DFT results

Within LDA, Pt3PdFe4 in P4mm, no. 99 is found to have an average volume per atom of 13.0 Å^3/atom.

HfNb3Co8Al4 in Pm-3m, no. 221 was studied in MACE-MPA-0 (machine-learned potential), where its average volume per atom equals 13.2 Å^3/atom.

Ba2Ca2SbBiS in I4mm, no. 107 was studied in PBEsol, where its average volume per atom equals 34.7 Å^3/atom.

Within PBEsol, Ba3Sn2O7 in Cmmm, no. 65 is found to have an average volume per atom of 15.5 Å^3/atom.

Sc2OsNi in P4/mmm, no. 123 was studied in OFR2, where its average volume per atom equals 15.9 Å^3/atom.

Within PET-OMAD-S (machine-learned potential), Ga4Al2As3Sb3 in P3m1, no. 156 is found to have an average volume per atom of 25.7 Å^3/atom.

Mg2Hg2SSe3 in R3m, no. 160 was studied in BEEF-vdW, where its average volume per atom equals 28.4 Å^3/atom.

Ga4TiO8 in C2/m, no. 12 was studied in r²SCAN, where its average volume per atom equals 11.2 Å^3/atom.

Within SevenNet-l3i5 (machine-learned potential), Hf4MoC2N3 in I4mm is found to have an average volume per atom of 11.9 Å^3/atom.

Within OFR2, HfW3C2N2 in R-3m, no. 166 is found to have an average volume per atom of 10.7 Å^3/atom.

Ta3MoCo2Cu2 in P4mm, no. 99 was studied in HSE06, where its average volume per atom equals 14.6 Å^3/atom.

Within r²SCAN, HfSi6C3Ge4 in R3m is found to have an average volume per atom of 17.0 Å^3/atom.

rock-salt HgTe in Fm-3m (at 3 GPa) was studied in MACE-MPA-0 (machine-learned potential), where its average volume per atom equals 27.8 Å^3/atom. As measured, HgTe (F-43m) at ambient pressure has a volume of 34.01 Å³/atom (diffraction).

Within SevenNet-l3i5 (machine-learned potential), Ni3In2 in Fddd is found to have an average volume per atom of 15.3 Å^3/atom.

Within EAM (force field), TaCoAg in Cmcm, no. 63 (uniaxial strain ∥ [010]: -1.6%) (remark: doubtful: it relaxed to a cell whose proportions differ from the given one's by over 8%) is found to have an average volume per atom of 15.4 Å^3/atom.

Within PET-OMat-S+D3(BJ) (machine-learned potential), Mo3S4Te2 in P3m1 (-3% biaxial strain in the (0001) plane) is found to have an average volume per atom of 19.0 Å^3/atom.

Cd2SnCuO4 in Imm2, no. 44 was studied in rev-vdW-DF2, where its average volume per atom equals 15.2 Å^3/atom.

MgAuSn2 in Cmcm, no. 63 was studied in PET-OMat-S (machine-learned potential), where its average volume per atom equals 24.0 Å^3/atom.

HfTiCo2Ge4 in P4mm was studied in r²SCAN, where its average volume per atom equals 15.0 Å^3/atom.

CrSeBr in C2/m, no. 12 was studied in rVV10, where its average volume per atom equals 23.7 Å^3/atom.

Within PBEsol, BiNbO4 in Cmc2_1, no. 36 (uniaxial strain ∥ [010]: -1%) is found to have an average volume per atom of 13.6 Å^3/atom. As measured, unstrained BiNbO4 (P-1) has a volume of 13.55 Å³/atom (diffraction).

Sr3AsClBr2 in P4/mmm, no. 123 (-1% isotropic strain within the (001) plane) was studied in MACE-MPA-0 (machine-learned potential), where its average volume per atom equals 34.2 Å^3/atom.

Within OFR2, Au2Sn in Fm-3m, no. 225 is found to have an average volume per atom of 21.8 Å^3/atom.

Within r²SCAN, RuFeP4 in P2/m is found to have an average volume per atom of 13.6 Å^3/atom.

Within PET-OMat-S (machine-learned potential), TiCo2Al2 in R3m (-3% uniaxial strain along [0001]) is found to have an average volume per atom of 13.3 Å^3/atom.

ZnCdSeTe in P3m1 was studied in PET-OMat-S (machine-learned potential), where its average volume per atom equals 29.7 Å^3/atom.

Within rVV10, TiZrSe2Te2 in C2/m, no. 12 is found to have an average volume per atom of 27.2 Å^3/atom.

Ba2ZnUO6 in Fm-3m was studied in PBEsol, where its average volume per atom equals 14.5 Å^3/atom.

LiMgLa2Ru2Si4 in C222, no. 21 (+1.5% isotropic strain within the (001) plane) was studied in r²SCAN, where its average volume per atom equals 18.8 Å^3/atom.

PdNi6 in C2/m, no. 12 was studied in PBEsol, where its average volume per atom equals 11.1 Å^3/atom.

CaMg5Se6 in C2/m, no. 12 (-0.8% isotropic strain within the (100) plane) was studied in WC, where its average volume per atom equals 21.3 Å^3/atom.

Within N12, Mo3CAs in Cmcm, no. 63 is found to have an average volume per atom of 13.2 Å^3/atom.